Computed values

Task: estimate the r2SCAN+rVV10 result for cadmium lead selenide (CdPbSe2) (P-6m2).
Answer: mean density of states in a window of roughly ±0.2 eV centred on E_F 0.278 states/eV per atom

Q: What does PET-MAD-S 1.6 (machine-learned potential) give for HfNbAlC (P-3m1) (P-3m1 order with 17% unlike pairs)?
A: The bulk elastic modulus is 148 GPa.

Task: estimate the PBEsol result for LaTaO4 (P-4m2) (on the lattice of YTaO4).
Answer: softest optical mode frequency at q = 0 (negative if unstable) -152.7 1/cm

Task: estimate the AM05 result for niobium tungsten oxide (NbWO4) (Cmmm).
Answer: formation enthalpy -2.2 eV/atom

Task: estimate the PBEsol result for hexagonal lanthanum bromide (ε_biax = +2.4% in the (0001) plane).
Answer: lattice constant a 8.111 Å, c-axis lattice parameter 4.351 Å, ρ 5.073 g/cm³, mean nearest-neighbour distance 3.046 Å, shortest Br–neighbor distance in the first coordination shell 3.046 Å and longest Br–X distance (X = first-shell neighbor) 3.213 Å
In experiments on unstrained LaBr3 (P63/m), a = 7.971, c = 4.522 Å and the density is 5.07 g/cm³ (given as specific gravity).

Task: estimate the GFN1-xTB (tight binding) result for 4H-germanium.
Answer: volume per atom 24 Å3/atom
When Ge (Fd-3m) is measured, the volume is 22.64 Å³/atom (298 K, diffraction).

Q: What does LAK give for yttrium tantalum copper silicide (YTaCu2Si4) (P4mm)?
A: The mean density of states in a window of roughly ±0.2 eV centred on E_F is 0.262 states/eV per atom.

Task: estimate the rev-vdW-DF2 result for manganese phosphorus trisulfide (MnPS3) (C2/m) (uniaxial [010] strain of +2.25%).
Answer: net magnetization 0.0 μB/atom

Task: estimate the LAK result for GeSb2S4 (R3m) (uniaxial [0001] strain of -0.5%).
Answer: average electron effective mass 0.28 m0

Q: What does PBEsol give for ordered Hf0.25Zr0.25Ti0.5O2 (Pmm2)?
A: The lattice constant a is 3.874 Å, the lattice constant b is 3.889 Å, the c-axis lattice parameter is 10.10 Å, the ρ is 5.386 g/cm³, the mean nearest-neighbour distance is 1.978 Å and the shortest Zr–neighbor distance in the first coordination shell is 2.020 Å.

Q: What does SevenNet-0 (machine-learned potential) give for Ti2N2O (Cmc21) (uniaxial strain ∥ [001]: -3%, transverse dimensions constant)?
A: The total energy per atom referenced to zero strain is 2.831 meV/atom and the uniaxial normal stress (compression negative) is -1.703 GPa.

Task: estimate the PBEsol result for Pb2TiSnO6 (P4mm).
Answer: calculated electronic band gap 2.3 eV

Task: estimate the vdW-DF-C09 result for ordered ZnGa0.5Al1.5O4 (Cm) (uniaxial [001] strain of -1%) (remark: doubtful).
Answer: m_h* (harmonic average over directions) 1.503 m0

Task: estimate the PBEsol result for ordered W0.5Mo0.5O3 (P21) (shear strain of +2.25% between the [100] and [010] directions).
Answer: mean nearest-neighbour distance 1.786 Å and shortest O–neighbor distance in the first coordination shell 1.734 Å

Q: What does RPBE give for calcium sulfate (CaSO4) (F-43m) (uniaxial [111] strain of -1%) (remark: without LO-TO splitting)?
A: The highest phonon wavenumber at q = 0 (without LO–TO splitting) is 1059 1/cm.
In the lab, unstrained CaSO4 (Cmcm) shows a highest zone-centre phonon of 1160 cm⁻¹ (Raman).

Q: What does r2SCAN give for scandium tantalate (ScTaO4) (Pc)?
A: The m_h* (harmonic average over directions) is 3.170 m0.

Task: estimate the LDA result for BiSbCl (Cm) (remark: doubtful: the gap is so narrow that the bands may be crossed or inverted).
Answer: calculated E_g (direct) 0.356 eV

Task: estimate the PBE result for the Ti-Mo-Co compound Ti3MoCo2 (Fmm2) (uniaxial [100] strain of +3%) (remark: doubtful).
Answer: longest Mo–X distance (X = first-shell neighbor) 3.198 Å

Q: What does PBEsol+U give for InAgO (Cmme)?
A: The mean density of states in a window of roughly ±0.4 eV centred on E_F is 0.128 states/eV per atom.

Q: What does PBEsol give for InGa3Al2P2As4 (P1) (-2% uniaxial strain along [100])?
A: The m_h* (harmonic average over directions) is 0.182 m0, the total energy per atom referenced to zero strain is 3.067 meV/atom and the uniaxial normal stress (compression negative) is -2.154 GPa.

Q: What does PBEsol give for Pd2BaCSe (P4mm) (ε_biax = +2% in the (100) plane)?
A: The c-axis lattice parameter is 6.433 Å, the ρ is 7.617 g/cm³, the mean nearest-neighbour distance is 2.462 Å, the shortest Ba–neighbor distance in the first coordination shell is 3.214 Å, the longest Ba–X distance (X = first-shell neighbor) is 3.402 Å and the ε_⊥ (normal to the (100) plane) is -1.851 %.

Q: What does r2SCAN give for GeBi2Sb2Se7 (P3m1) (remark: doubtful: the gap is so narrow that the bands may be inverted)?
A: The average electron effective mass is 0.14 m0.

Task: estimate the PBEsol result for NiAu (P4/mmm) (spins alternating (001) planes) (remark: doubtful).
Answer: mean density of states in a window of roughly ±0.4 eV centred on E_F 1.126 states/eV per atom and spin polarisation near the Fermi level -25.71 %

Task: estimate the PBE result for ordered Ba0.5Ca0.5SnO3 (P4/mmm) (at the lattice parameters of BaPbSn2O6).
Answer: mean nearest-neighbour distance 2.234 Å and average of the 12 shortest interatomic distances from the Ca site 2.893 Å

Q: What does PET-OMAD-S (machine-learned potential) give for ordered Cd0.25Zn0.75S0.5Se0.5 (P3m1)?
A: The volume per atom is 22 Å3/atom.

Task: estimate the PBEsol result for monoclinic LiVO3 (C2/c) (+3% uniaxial strain along [001], other dimensions held).
Answer: total energy per atom referenced to zero strain 3.194 meV/atom and uniaxial normal stress (compression negative) 3.274 GPa

Q: What does WC give for the W-Mo compound WMo6 (Fmmm) (ε_biax = -3% in the (010) plane)?
A: The calculated electronic band gap is 0.0 eV.

Task: estimate the HSE06@PBE result for alpha-NaFeO2-type SrHfN2 (R-3m).
Answer: calculated electronic band gap 1.3 eV

Q: What does PBEsol give for NbTaCN (P-6m2) (ε_biax = -2% in the (0001) plane)?
A: The volume per atom is 11 Å3/atom.

Task: estimate the AM05 result for zirconium vanadium silicide (ZrVSi2) (Pmn21).
Answer: volume per atom 15 Å3/atom

Q: What does PBEsol give for beta-silicon nitride (P63/m) (uniaxial [0001] strain of -0.75%)?
A: The average electron effective mass is 0.50 m0.
In experiments on Si3N4 (amorphous), the electron mass is 0.5 m_e (film, approximate value).

Q: What does SCAN give for LaYC2I2 (Cm)?
A: The mean density of states in a window of roughly ±0.2 eV centred on E_F is 0.298 states/eV per atom.